DFT results

When cubic Be2Cu (Fd-3m) is calculated with DFT-HSE06, the cell volume per atom is 9.0 A^3/atom.
We ran DFT (LDA) on Nb2Ta (C2/m) (+0.5% uniaxial strain along [100]) and found that its cell volume per atom is 17.2 A^3/atom.
We ran MS-B86bl on Zn2Sn (Fm-3m) and found that its cell volume per atom is 21.6 A^3/atom.
When Gd3Sc3TeO12 (R3) is calculated with MACE-MPA-0 (machine-learned potential), the cell volume per atom is 13.1 A^3/atom.
When tetragonal Pd2AgAl (P4/mmm) is calculated with LAK, the cell volume per atom is 16.2 A^3/atom.
We ran PET-MAD-S 1.6+D3(BJ) (machine-learned potential) on monoclinic Ca2Mg2PAsI2 (P2/m) and found that its cell volume per atom is 27.3 A^3/atom.
We ran DFT-PBEsol on rhombohedral Hg3Be2Se5 (R3m) and found that its cell volume per atom is 23.7 A^3/atom.
We ran DFT-PBEsol on trigonal AlBN2 (P3m1) (biaxially strained by +0.5% in the (0001) plane) and found that its cell volume per atom is 8.3 A^3/atom.
When orthorhombic Fr3CsPt2H4 (Amm2) (biaxially strained by +3% in the (100) plane) is calculated with DFT-PBEsol, the cell volume per atom is 27.1 A^3/atom.
We ran PET-OMat-S (machine-learned potential) on SnPb3STeSe2 (Pmm2) and found that its cell volume per atom is 30.5 A^3/atom.
When Y2Ag3 (I4/mmm) is calculated with HISS, the cell volume per atom is 22.8 A^3/atom.
When orthorhombic Na2InI3 (Immm) is calculated with PET-OMat-S (machine-learned potential), the cell volume per atom is 38.2 A^3/atom.
When rhombohedral Mg3Hg4S5Se2 (R3m) is calculated with SCAN+rVV10, the cell volume per atom is 25.1 A^3/atom.
When tetragonal ordered W1.5Mo1.5Rh (P-4m2) is calculated with PET-OMat-S (machine-learned potential), the cell volume per atom is 15.5 A^3/atom.
We ran DFT-r2SCAN on trigonal Ga2Al4P3Sb3 (P3m1) and found that its cell volume per atom is 24.7 A^3/atom.
We ran SG4 on Cd4Pt2InAl (P-6m2) and found that its cell volume per atom is 19.0 A^3/atom.
We ran DFT-PBEsol on tetragonal BaMgAl (I4/mmm) and found that its cell volume per atom is 30.8 A^3/atom.
We ran DFT (LDA) on orthorhombic SnO (Pca21) (external pressure of 4 GPa) and found that its cell volume per atom is 15.5 A^3/atom. Experiment gives SnO (P4/nmm) at ambient pressure a volume of 17.48 Å³/atom (diffraction).
When tetragonal PbF4 (I4/mmm) (biaxially strained by +1% in the (001) plane) is calculated with DFT (LDA), the cell volume per atom is 13.4 A^3/atom. Measurements on unstrained PbF4 (I4/mmm) find a volume of 14.48 Å³/atom (diffraction).
When orthorhombic NbVN2 (Pmm2) (1:1 superlattice) is calculated with HSEsol, the cell volume per atom is 9.4 A^3/atom.
We ran r2SCAN+D3(BJ) on Nb3S5Se (P3m1) and found that its cell volume per atom is 19.8 A^3/atom.
When InGaN2 (R3m) (at 8 GPa) is calculated with GFN1-xTB (tight binding), the cell volume per atom is 13.8 A^3/atom.
When tetragonal Rb2SnCl4Br2 (I4/mmm) is calculated with PET-MAD-S 1.6+D3(BJ) (machine-learned potential), the cell volume per atom is 29.8 A^3/atom.
When ScAt3 (Cmcm) is calculated with HSE06+D3(BJ), the cell volume per atom is 36.6 A^3/atom.
When orthorhombic Mn5Hg2S6Se (Imm2) is calculated with DFT-r2SCAN (remark: not the ground state), the cell volume per atom is 23.8 A^3/atom.
When cubic Ca4Ni (Pm-3m) is calculated with PET-OMat-S (machine-learned potential), the cell volume per atom is 34.3 A^3/atom.
When rhombohedral ordered Mg0.5Zn0.5CN2 (R-3m) (1:1 superlattice) is calculated with DFT (LDA), the cell volume per atom is 10.4 A^3/atom.
We ran DFT-r2SCAN on Ba2LaBiO6 (Fm-3m) and found that its cell volume per atom is 17.3 A^3/atom.
We ran DFT (LDA) on monoclinic ordered Sn0.2Ge0.4Si0.4 (Cm) and found that its cell volume per atom is 22.8 A^3/atom.
We ran N12 on rhombohedral ordered Mg0.5Zn0.5S (R3m) and found that its cell volume per atom is 20.5 A^3/atom.
When trigonal Mg6Ag2Pd (P-3m1) is calculated with r2SCAN+SOC, the cell volume per atom is 18.6 A^3/atom.
When Ge2STe3 (Cm) is calculated with DFT (LDA), the cell volume per atom is 30.6 A^3/atom.